First-principles data

Q: What does DFT (LDA) give for PdSiS3 in C2/m (ε_[010] = -2.25%, uniaxial)?
A: The calculated band gap is 1.03 eV.

Q: What does DFT-PBEsol give for Y2PtGe in Amm2 (remark: without LO-TO splitting)?
A: The highest zone-center phonon is 199 cm-1.

Task: estimate the DFT (r2SCAN) result for α-Sr2VO4 (+1% equibiaxial strain in (001)).
Answer: volume 13.2 Å³/atom
As measured, unstrained Sr2VO4 (I4/mmm) has a volume of 13.22 Å³/atom (diffraction).

Q: What does HISS+SOC give for ZrTiAu in I4mm (on the lattice of ZrTiPd)?
A: The density of states within about 0.2 eV of the Fermi level is 0.294 states/eV per atom and the mean Fermi velocity is 5.105 10⁵ m/s.

Q: What does DFT (r2SCAN) give for RhPb2 in I4/mcm?
A: The lowest optical phonon at the zone centre (negative if imaginary) is 63.86 cm⁻¹.

Q: What does hybrid DFT (HSE06) give for Mg2Zn3S3Te2 in R3m (ε_[1-100] = -1%, uniaxial)?
A: The lattice constant a is 4.100 Å, the lattice constant c is 50.24 Å, the density is 4.032 g/cm³, the mean distance to the nearest neighbour is 2.441 Å, the shortest distance from Mg to its first shell of neighbours is 2.469 Å and the longest distance from Mg to its first shell of neighbours is 2.475 Å.

Q: What does TM give for ZnCuP in P-62m?
A: The density of states within about 0.2 eV of the Fermi level is 0.287 states/eV per atom.

Q: What does DFT-PBEsol give for Zr5Ta in P-62m?
A: The volume is 21.6 Å³/atom.

Task: estimate the revTPSS result for Y2PdRh in P4/mmm.
Answer: calculated band gap 0.00 eV

Task: estimate the TM result for Ti2NbAu in P4/mmm.
Answer: density of states within about 0.2 eV of the Fermi level 1.090 states/eV per atom and mean Fermi velocity 3.284 10⁵ m/s

Q: What does PET-MAD-S 1.6+D3(BJ) (machine-learned potential) give for Sr2PtSe in P4/mmm?
A: The bulk modulus is 46 GPa.

Task: estimate the DFT-PBEsol result for Mg5ZnS2Te4 in Cm.
Answer: longitudinal speed of sound in a polycrystal 4.131 km/s, transverse speed of sound in a polycrystal 1.999 km/s and elastic Debye temperature 219.1 K